Ga5Al2NAs6 (Cm) by GFN1-xTB (tight binding) (remark: doubtful; without LO-TO splitting) => highest zone-center phonon frequency 459 cm-1
rutile GeO₂, (001) in-plane biaxial strain of +1.6% by r2SCAN (remark: without LO-TO splitting) => highest zone-center phonon frequency 826 cm-1; vs measured: unstrained GeO2 (rutile, P42/mnm): highest zone-centre phonon = 870 cm⁻¹ (single crystal, B2g, Raman)
SnWO₅ (Pmc2₁) by PBEsol (remark: without LO-TO splitting) => highest zone-center phonon frequency 1017 cm-1
high quartz (SiO₂), (0001) in-plane biaxial strain of +1% by PET-OMat-S (machine-learned potential) (remark: without LO-TO splitting) => highest zone-center phonon frequency 1155 cm-1; vs measured: unstrained SiO2 (rutile (stishovite), P42/mnm): highest zone-centre phonon = 967 cm⁻¹ (Raman scattering)
PbCl2-type BaI₂ by PBEsol (remark: without LO-TO splitting) => highest zone-center phonon frequency 122 cm-1
tetragonal BaTiO3 (P4mm), +0.8% uniaxial strain along [001] by PBE (remark: without LO-TO splitting) => highest zone-center phonon frequency 583 cm-1; vs measured: unstrained BaTiO3 (tetragonal perovskite, P4mm): highest zone-centre phonon = 520 cm⁻¹ (powder, 300 K, Raman spectroscopy)
α-CaF₂ by WC (remark: without LO-TO splitting) => highest zone-center phonon frequency 319 cm-1; vs measured: highest zone-centre phonon = 320 cm⁻¹ (fluorite, Raman spectroscopy)
PdZnP₄ (Pc) by PET-MAD-S 1.6 (machine-learned potential) (remark: without LO-TO splitting) => highest zone-center phonon frequency 473 cm-1
Mg₅SnO₆ (Cm) by SevenNet-0 (machine-learned potential) (remark: without LO-TO splitting) => highest zone-center phonon frequency 611 cm-1
γ-InSe (R3m) by CHGNet 0.3.0+D3(BJ) (machine-learned potential) (remark: without LO-TO splitting) => highest zone-center phonon frequency 166 cm-1; vs measured: highest zone-centre phonon = 227 cm⁻¹ (gamma (layered), Raman)
In₃GaSb₄ (P-43m) by LDA (remark: doubtful; without LO-TO splitting) => highest zone-center phonon frequency 191 cm-1
hexagonal La₂O₃ by PBEsol (remark: without LO-TO splitting) => highest zone-center phonon frequency 439 cm-1; vs measured: highest zone-centre phonon = 408 cm⁻¹ (single crystal, Raman spectroscopy)
Pt₄GeSi₃ (R3m) by SevenNet-l3i5 (machine-learned potential) (remark: without LO-TO splitting) => highest zone-center phonon frequency 329 cm-1
NbSe₂, 2D sheet, +0.5% in-plane biaxial strain by PBE (remark: without LO-TO splitting) => highest zone-center phonon frequency 282 cm-1
ZrNb₂PdSi₄ (Pm) by PET-OMAD-S (machine-learned potential) (remark: without LO-TO splitting) => highest zone-center phonon frequency 427 cm-1
CsCl-type MgAu by PBEsol (remark: without LO-TO splitting) => highest zone-center phonon frequency 206 cm-1
Ca₂H₃AsO₆ (P-62m) by r2SCAN (remark: without LO-TO splitting) => highest zone-center phonon frequency 3865 cm-1
cubic Ag₂O, (110) in-plane biaxial strain of -0.8% by PBEsol (remark: without LO-TO splitting) => highest zone-center phonon frequency 571 cm-1; vs measured: unstrained Ag2O (Pn-3m): highest zone-centre phonon = 540 cm⁻¹ (powder, 300 K, far-infrared absorption)
In3GaSe4 (I-42m), -0.5% biaxial strain in the (001) plane by LDA (remark: without LO-TO splitting) => highest zone-center phonon frequency 255 cm-1
hcp Hf by PBE (remark: without LO-TO splitting) => highest zone-center phonon frequency 97 cm-1
B2 MgY (Pm-3m) by PBE (remark: without LO-TO splitting) => highest zone-center phonon frequency 222 cm-1
TiRuIrAl (P4mm), (110) in-plane biaxial strain of +2.4% by MACE-MPA-0 (machine-learned potential) (remark: without LO-TO splitting) => highest zone-center phonon frequency 335 cm-1
MnPtAlSn (F-43m) by PET-OMat-S (machine-learned potential) (remark: without LO-TO splitting) => highest zone-center phonon frequency 210 cm-1
AuAg2Cd (Fm-3m) by r2SCAN (remark: without LO-TO splitting) => highest zone-center phonon frequency 139 cm-1